DFT results

| crystal | space group | observed | functional | calculated lowest direct bandgap [eV] |
|---|---|---|---|---|
| rhombohedral GaAlO3 | R3c | GaAlO3 (alloy, R-3c): band gap = 6.45 eV (film, XPS energy-loss onset) | PBE0@PBE | 6.509 |